DFT results

TiRu2IrO8 (P2/m, monoclinic) | TPSS | calculated bandgap energy: 0.00 eV
α-SnO (P4/nmm), sheet, 2 layers | optB88-vdW | calculated bandgap energy: 1.35 eV [measured: SnO (P4/nmm): optical gap = 4.2 eV (nanostructure, 1 layer, electron energy-loss onset)]